{"formula": "orthorhombic tridymite (SiO₂)", "sg": "C222₁", "xc": "MACE-MPA-0 (machine-learned potential)", "average volume per atom [Å^3/atom]": 15.8, "experimental value": "volume 15.08 Å³/atom (diffraction)"}
{"formula": "WSe₃ (tungsten selenide)", "sg": "P2₁/c", "xc": "WC", "electronic density of states near the Fermi level (within about 0.4 eV) [states/eV per atom]": 0.443}
{"formula": "CdCl2-type CoCl₂", "sg": "R-3m", "xc": "vdW-DF-C09", "maximum local spin moment [μ_B]": 2.464, "experimental value": "ordered moment 3.1 μB (rhombohedral, for Co, neutron diffraction)"}
{"formula": "NaCl-type VH", "xc": "r²SCAN", "crystal density [g/cm³]": 5.701, "mean nearest-neighbour (NN) spacing [Å]": 1.963, "lattice parameter a [Å]": 3.926, "avg. NN distance at the H site (6 neighbors) [Å]": 1.963, "experimental value": "VH (phase not stated): density 5.4 g/cm³"}
{"formula": "In2PSb", "sg": "R3m", "xc": "r²SCAN", "lattice parameter a [Å]": 4.402, "c lattice constant [Å]": 21.68, "crystal density [g/cm³]": 5.237, "mean nearest-neighbour (NN) spacing [Å]": 2.632}
{"formula": "Fe-Pt-Ni compound FePt₂Ni", "sg": "P-6m2", "xc": "GGA-PBEsol", "average volume per atom [Å^3/atom]": 13.3}
{"formula": "1T-PdSe₂", "xc": "rev-vdW-DF2", "crystal density [g/cm³]": 7.355, "mean nearest-neighbour (NN) spacing [Å]": 2.542, "lattice parameter a [Å]": 3.779, "c lattice constant [Å]": 4.825, "minimum pair distance r_min around Pd sites [Å]": 2.542, "experimental value": "PdSe2 (distorted pyrite-type orthorhombic, Pbca): density 6.77 g/cm³"}
{"formula": "Mn-Ru-Co-Ni compound MnRuCo₂Ni₄", "sg": "Pmm2", "xc": "GGA-PBEsol", "remark": "doubtful", "electronic density of states near the Fermi level (within about 0.2 eV) [states/eV per atom]": 1.365}
{"formula": "Sn2CSi", "sg": "P3m1", "case": "+1.2% uniaxial strain along [0001]", "xc": "GGA-PBE", "average volume per atom [Å^3/atom]": 22.0}
{"formula": "MoAg", "sg": "Pm-3m", "xc": "MACE-MPA-0 (machine-learned potential)", "average volume per atom [Å^3/atom]": 17.1}
{"formula": "rutile MgF₂", "sg": "P4₂/mnm", "xc": "r²SCAN+D3(BJ)", "remark": "without LO-TO splitting", "top zone-centre optical mode [1/cm]": 525, "experimental value": "highest zone-centre phonon 511.2 cm⁻¹ (rutile, single crystal, 300 K, Raman spectroscopy)"}
{"formula": "GaAl₂BN₄", "sg": "Cm", "xc": "LDA", "remark": "doubtful: it includes the strain energy of another functional's geometry", "E_form [eV per atom]": -1.03}
{"formula": "Na2Mn3VO8", "sg": "R-3m", "xc": "GGA-PBEsol", "electronic density of states near the Fermi level (within about 0.4 eV) [states/eV per atom]": 0.494, "spin polarization around the Fermi energy [%]": 7.28, "maximum local spin moment [μ_B]": 2.459}
{"formula": "Mg₂CdCo₃O₆ (magnesium cadmium cobalt oxide)", "sg": "P3m1", "xc": "GGA-PBE", "crystal density [g/cm³]": 5.890, "mean nearest-neighbour (NN) spacing [Å]": 2.142, "lattice parameter a [Å]": 3.042, "c lattice constant [Å]": 15.26, "avg. NN distance at the Co site (6 neighbors) [Å]": 2.147}
{"formula": "Ru-Co-Ni compound RuCo₂Ni", "sg": "P4/mmm", "xc": "PET-OMat-S (machine-learned potential)", "remark": "not the ground state; without LO-TO splitting", "top zone-centre optical mode [1/cm]": 235}
{"formula": "Ga₃PAs₂", "sg": "P3m1", "case": "fixed Al₃PAs₂ cell", "xc": "GGA-PBE", "elastic stiffness constant C13 [GPa]": 30.73, "elastic stiffness constant C33 [GPa]": 142.0, "elastic stiffness constant C44 [GPa]": 39.30, "Poisson's ratio from the Hill-averaged bulk and shear moduli": 0.232, "longitudinal sound velocity v_l (polycrystalline) [km/s]": 5.149, "speed of sound (shear waves, polycrystal) [km/s]": 3.042}